At the r2SCAN+rVV10 level, HgGeTe (Pnma, orthorhombic) shows a net magnetic moment of 0.00 μB per atom.
At the r2SCAN+rVV10 level, Fe3Co (P4/mmm, tetragonal) shows a net magnetic moment of 2.43 μB per atom. When Fe0.75Co0.25 (alloy, Im-3m) is measured, the saturation moment per atom is 2.45 μB (magnetization).
At the r2SCAN level, RbTbSe4 (P4/nbm, tetragonal) (remark: 4f moments left out) shows a net magnetic moment of 0.00 μB per atom.
According to r2SCAN, La3O3Se (C2/m, monoclinic) has a net magnetic moment of 0.00 μB per atom.
According to r2SCAN+rVV10, Mg3Pd3Zn2 (Immm) has a net magnetic moment of 0.00 μB per atom.
According to r2SCAN+U, Nd8MnGa7O24 (P-1, triclinic) (remark: 4f moments left out; the magnetic order is undecided) has a net magnetic moment of 0.10 μB per atom.
At the rev-vdW-DF2 level, PdGa8Ge3Br32 (C2/m) shows a net magnetic moment of 0.00 μB per atom.
At the r2SCAN level, U3Ni4Si4 (Immm) shows a net magnetic moment of 0.00 μB per atom.